Simulation summary

| formula | symmetry | case | measured | functional | remark | result |
|---|---|---|---|---|---|---|
| orthorhombic W<sub>2</sub>MoAl | Ama2, No. 40 | vanadium at the Mo position, 1 out of 8 | - | r2SCAN | - | lattice constant a 4.983 angstrom; cell parameter along the b axis 6.991 angstrom; unit cell dimension c 6.992 angstrom; average nearest-neighbor distance at the 14-coordinate dopant site 2.868 angstrom; relative change in mean atomic volume -0.427 % |
| cubic PdAl | P2<sub>1</sub>3, No. 198 | vanadium at the Pd position, 6.25% V substitution | - | optB88-vdW | - | electronic density of states near the Fermi level (within about 0.4 eV) 0.310 states/eV per atom; spin polarization near the Fermi level 13.88 %; total magnetic moment per cell 2.641 μ_B; maximum local spin moment 2.013 μ_B |
| monoclinic KFeAgF<sub>6</sub> (100) | C2, No. 5 | 5.9 Å thin film | - | r2SCAN | - | surface energy σ 0.4 J/m^2 |
| 1T-titanium diselenide | - | - | - | rev-vdW-DF2 | - | electronic density of states near the Fermi level (within about 0.4 eV) 0.409 states/eV per atom |
| Nb4V2Mo3 | P-3m1 | (11-20) surface, 9.0 Å film | - | SevenNet-0 (machine-learned potential) | - | surface energy σ 2.5 J/m^2 |
| FeNi<sub>2</sub> | - | (001) film, thickness of about 9 Å, with substitution of the outermost Fe by Mn | - | PBEsol | - | work function 4.7 eV |
| RhAg2In | P4/mmm | neutral Rh vacancy, 32-atom cell, from the pure elements | - | PBEsol | - | formation enthalpy 0.9 eV |
| monoclinic Y<sub>6</sub>AsSe<sub>5</sub> | C2/m, No. 12 | - | - | WC | doubtful: it includes the strain energy of another functional's geometry | formation energy -1.9 eV/atom |
| monoclinic FeHgO (100) | C2/m, No. 12 | 4.3 Å thin film | - | PBEsol+SOC | - | electronic density of states near the Fermi level (within about 0.2 eV) 0.646 states/eV per atom; maximum local spin moment 2.622 μ_B; magnitude of the largest atomic orbital magnetic moment 0.033 μ_B |
| VWRu | - | (100) film, about 8 Å thick | - | PBEsol+DMFT | - | maximum dynamically screened moment of a d shell in the paramagnetic state 0.297 μ_B; max. d-shell μ<sub>inst</sub> 1.895 μ_B; quasiparticle mass enhancement 1.169 |
| orthorhombic Fr<sub>2</sub>GeP<sub>2</sub> | Ibam, No. 72 | Nb at the Ge position, 10% Nb substitution | - | HSE06 | - | theoretical maximum gap around the Fermi energy 1.003 eV; theoretical energy gap between occupied and unoccupied states 1.003 eV; total magnetic moment per cell 1 μ_B; maximum local spin moment 0.583 μ_B |
| tetragonal AgZnAsO<sub>4</sub> | I-4, No. 82 | - | - | LDA | doubtful: it relaxed to a cell whose proportions differ from the given one's by over 8% | C<sub>44</sub> 16.44 GPa; Poisson's ratio (Voigt–Reuss–Hill average) 0.389; polycrystalline longitudinal sound velocity 3.152 km s⁻¹; v<sub>t</sub> (polycrystal) 1.343 km s⁻¹; θ<sub>D</sub> from elastic constants 191.0 K |
| monoclinic MgLa<sub>2</sub>Pt<sub>2</sub>Al<sub>3</sub> | Cm, No. 8 | - | - | r2SCAN | - | mean atomic volume 22 Å^3/atom |
| tetragonal Pd<sub>5</sub>Au<sub>2</sub>Sb | I4/mmm, No. 139 | - | - | HSE06 | doubtful: it includes the strain energy of another functional's geometry | formation energy -0.4 eV/atom |
| tetragonal CuBS<sub>2</sub> | I-42d, No. 122 | Pb at the Cu position, 25% Pb substitution | undoped CuBS2 (I-42d): band gap = 3.61 eV (powder, UV-Vis diffuse reflectance) | HSE06 | - | theoretical maximum gap around the Fermi energy 1.058 eV; theoretical energy gap between occupied and unoccupied states 0.000 eV |
| triclinic Cd<sub>4</sub>Sn<sub>5</sub>GeO<sub>16</sub> | P-1, No. 2 | - | - | GW (G0W0 from r2SCAN) | - | theoretical maximum gap around the Fermi energy 2.522 eV; theoretical energy gap between occupied and unoccupied states 2.522 eV |
| orthorhombic InGa<sub>3</sub>P<sub>3</sub>Sb | Pmm2, No. 25 | neutral interstitial Ga, 32-atom supercell, referenced to the pure elements | - | PET-OMAD-S (machine-learned potential) | - | formation enthalpy 2.1 eV |
| Cr3Si-type V<sub>3</sub>Ge | - | Sn at the vanadium position, 1 out of 24 | - | MACE-MPA-0 (machine-learned potential) | - | substitution energy 1.5 eV |
| FeCoGa | I4mm | - | - | r2SCAN | - | electronic density of states near the Fermi level (within about 0.2 eV) 0.527 states/eV per atom; average electron speed at the Fermi level 4.670 10⁵ m/s; spin polarization near the Fermi level -45.87 %; maximum local spin moment 2.833 μ_B |
| MAX-phase Ta<sub>2</sub>GaC | - | Ag at the Ga position, 1 out of 8 | - | BEEF-vdW | doubtful: it includes the strain energy of another functional's geometry | substitution energy 1.2 eV |
| tetragonal ZrTiSi (001) | I4/mmm, No. 139 | 7.3 Å thin film | - | PBEsol | - | surface energy σ 2.0 J/m^2 |
| rhombohedral Pd<sub>2</sub>AuBi<sub>4</sub> | R-3m, No. 166 | neutral Pd-on-Au antisite defect, 28-atom supercell, referenced to the pure elements | - | SevenNet-l3i5 (machine-learned potential) | - | formation enthalpy -0.4 eV |
| CrPO5 | P4/n | - | - | HISS | - | total magnetic moment per atom 0.1 Bohr magnetons per atom |
| orthorhombic Sr<sub>2</sub>Au<sub>2</sub>Sb (010) | Immm, No. 71 | 9.9 Å thin film | - | mBEEF | doubtful: it includes the strain energy of another functional's geometry | surface energy σ 0.4 J/m^2 |